{"formula": "NbRhSi", "sg": "Pnma, no. 62", "experiment": "a = 6.376, b = 3.743, c = 7.283 Å (diffraction, on the paper's own axes)", "xc": "r²SCAN", "a-axis lattice constant [Å]": 6.411, "b-axis lattice constant [Å]": 3.749, "lattice constant c [Å]": 7.305}